Computed values

[DFT-PBEsol] monoclinic LaSb3O8 (No. 8): V/N = 13.3 Å^3/atom
[GFN1-xTB (tight binding)] Ga3AlAs4 (Pm), +2% biaxial strain in the (001) plane: V/N = 24.1 Å^3/atom
[PET-OMat-S (machine-learned potential)] monoclinic Ti5CN4 (No. 12): V/N = 9.7 Å^3/atom
[DFT (r2SCAN)] tetragonal Sn2GeSi (No. 115), +1% strain applied along the [110] axis: V/N = 28.0 Å^3/atom
[PET-OMat-S+D3(BJ) (machine-learned potential)] tetragonal Mg2SnSiN4 (No. 82), +3% biaxial strain parallel to (001): V/N = 12.4 Å^3/atom
[DFT-PBE] TiVB (Pnma): V/N = 11.8 Å^3/atom
[DFT-PBEsol] Ge2ZrTiO6 (Pmm2): V/N = 13.1 Å^3/atom
[PET-OMAD-S+D3(BJ) (machine-learned potential)] monoclinic SnGeS4 (No. 10): V/N = 19.5 Å^3/atom
[DFT (r2SCAN)] trigonal Pb2SnZr3O9 (No. 164): V/N = 14.5 Å^3/atom
[DFT-PBE] Ba2RuSnO6 (Fm-3m): V/N = 14.1 Å^3/atom
[DFT-PBEsol] monoclinic Ga5AlAs6 (No. 8), +1.6% strain applied along the [001] axis: V/N = 23.2 Å^3/atom
[DFT-PBEsol] hexagonal boron phosphide (BP) (No. 187): V/N = 10.2 Å^3/atom; vs measured: BP (F-43m): volume 11.68 Å³/atom (diffraction)
[DFT-PBE] orthorhombic RuTiS4 (No. 65), pressure: 7.5 GPa: V/N = 17.6 Å^3/atom
[PET-OMat-S (machine-learned potential)] rhombohedral scandium aluminate (ScAlO3) (No. 155), +2.4% strain applied along the [0001] axis: V/N = 10.5 Å^3/atom; vs measured: unstrained ScAlO3 (Pnma): volume 9.30 Å³/atom (293 K, diffraction)
[DFT-PBE] α-cristobalite GeO2 (P41212), -1% biaxial strain in the (001) plane: V/N = 15.5 Å^3/atom; vs measured: unstrained GeO2 (P42/mnm): volume 9.26 Å³/atom (diffraction)
[DFT-PBE] C54 titanium disilicide, pressure: 7.5 GPa: V/N = 13.5 Å^3/atom; vs measured: TiSi2 (Fddd) at ambient pressure: volume 14.14 Å³/atom (diffraction)